Computed values

According to r2SCAN, Nb3N5 (space group Pnma, #62) has a total magnetic moment per atom of 0.00 Bohr magnetons per atom.
According to PBE, PtSbTe (space group P213, #198) has an enthalpy of formation of -0.39 eV atom⁻¹.
At the HSE06 level, CaTcO3 (space group Pnma) shows an enthalpy of formation of -2.29 eV atom⁻¹.
At the r2SCAN level, Ho3Pd8Te4 (space group Pm-3m, #221) (remark: 4f moments left out) shows a total magnetic moment per atom of 0.00 Bohr magnetons per atom.
Experiment gives UAsTe (I4/mmm) a saturation moment per atom of 0.43 μB (magnetization). According to r2SCAN, UAsTe (space group P4/nmm) (remark: the magnetic order is undecided) has a total magnetic moment per atom of 0.85 Bohr magnetons per atom.
According to r2SCAN+U, MnWI5 (space group Cmme, #67) has a maximum local magnetic moment of 4.51 Bohr magnetons, a Js of 0.00 T and an energy by which FM order is favored over the best competing order of -93 meV per magnetic atom.
At the r2SCAN level, MnCoAs (space group F-43m) shows a calculated density of 7.38 g cm⁻³, an energy relative to competing phases of 83 meV per atom, a cohesive energy per atom of 3.86 eV atom⁻¹ and an electronic DOS g(EF) of 0.58 per eV per atom.
According to r2SCAN+U, Co3ReO6 (space group P-1, #2) has a total magnetic moment per atom of 0.00 Bohr magnetons per atom.
According to r2SCAN, Ca2LuF7 (space group Aem2, #39) has a calculated density of 5.12 g cm⁻³, an energy relative to competing phases of 16 meV per atom and a cohesive energy per atom of 5.75 eV atom⁻¹.
At the HSE06 level, Bi2ScGaO6 (space group R3, #146) shows a calculated bandgap energy of 4.12 eV.
At the r2SCAN+rVV10 level, Zr2Br5Cl (space group Amm2) shows an average volume per atom of 30.1 Å³ per atom.
At the r2SCAN level, Fe2Ir (space group Cmcm, #63) shows an average volume per atom of 13.0 Å³ per atom.
Experiment gives CsAu (Pm-3m) a density of 7.065 g/cm³ (CsCl type). According to r2SCAN, B2 CsAu has a calculated density of 7.01 g cm⁻³ and a cohesive energy per atom of 2.41 eV atom⁻¹.
At the r2SCAN level, Fe4Co2NiIr (space group P4/mmm) shows a maximum local magnetic moment of 3.17 Bohr magnetons, a Js of 2.15 T, a modulus of the electron spin polarization P(EF) of 70 % and an energy by which FM order is favored over the best competing order of 180.5 meV per magnetic atom.
According to PBE, YCuS2 (space group R-3m) has an enthalpy of formation of -1.34 eV atom⁻¹.
At the r2SCAN level, TaNSe (space group Pmmn) shows an enthalpy of formation of -1.08 eV atom⁻¹.
According to r2SCAN+rVV10, gamma-MnS (space group P63mc, #186) has a total magnetic moment per atom of 0.00 Bohr magnetons per atom.
When Sr3BiN (Pm-3m) is measured, the optical gap is 0.89 eV (at an unstated temperature, by diffuse reflectance, on a powder). At the HSE06 level, Sr3BiN (space group Pm-3m, #221) shows a calculated bandgap energy of 0.94 eV.
At the r2SCAN level, Ti2Rh4GaSb (space group P4/mmm) (along: 0 0 1) shows an ideal tensile strength in the [001] direction of 26.0 GPa and an elongation at peak tensile stress of 24 %.
According to r2SCAN, Li6Pb2O5 (space group C2/m, #12) has an enthalpy of formation of -1.72 eV atom⁻¹.
According to r2SCAN, V2Rh6B (space group Fm-3m, #225) has a maximum local magnetic moment of 1.47 Bohr magnetons, a Js of 0.00 T, a modulus of the electron spin polarization P(EF) of 0.0 % and an energy by which FM order is favored over the best competing order of -6 meV per magnetic atom.
At the r2SCAN level, V4C3 (space group Pm-3m) shows a bulk modulus K of 264 GPa.
According to r2SCAN, K3AlZrBr10 (space group P1, #1) has an enthalpy of formation of -1.72 eV atom⁻¹.
According to r2SCAN+U, Li4CoFe3O8 (space group C2, #5) has a maximum local magnetic moment of 3.71 Bohr magnetons, a Js of 0.06 T and an energy by which FM order is favored over the best competing order of -250 meV per magnetic atom.
At the r2SCAN+U level, KFe3O6 (space group P6322, #182) (remark: the magnetic order is undecided) shows a total magnetic moment per atom of 0.00 Bohr magnetons per atom.
In the lab, CuCr2O4 (I41/amd) shows a volume of 10.10 Å³/atom (293 K, diffraction). According to PBE+U, CuCr2O4 (space group P21/c, #14) has an average volume per atom of 10.1 Å³ per atom.
At the PBE level, CeOs2Si2 (space group I4/mmm) shows a bulk modulus K of 164 GPa.
According to r2SCAN, Nb4O5 (space group Cmmm) (no spin) has an enthalpy of formation of -2.39 eV atom⁻¹.
According to r2SCAN, ZrIrPtCu (space group Pmmm, #47) has a calculated density of 14.70 g cm⁻³, an energy relative to competing phases of 12 meV per atom, a cohesive energy per atom of 6.35 eV atom⁻¹ and an electronic DOS g(EF) of 0.21 per eV per atom.
According to r2SCAN+rVV10 with independent particles and HSE06's gap, where absorption reaches 1 per μm, BiSnBr2 (space group P21/m, #11) (gap: HSE06, wavelength: 589, thickness: 500) has an E(α = 1 μm⁻¹) of 0.77 eV.
At the r2SCAN level, Be3MnN3 (space group C2221, #20) shows a total magnetic moment per atom of 0.00 Bohr magnetons per atom.
According to r2SCAN, ScNiSi (space group P4/nmm, #129) has a calculated density of 4.77 g cm⁻³, an energy relative to competing phases of 85 meV per atom, a cohesive energy per atom of 5.27 eV atom⁻¹ and an electronic DOS g(EF) of 0.51 per eV per atom.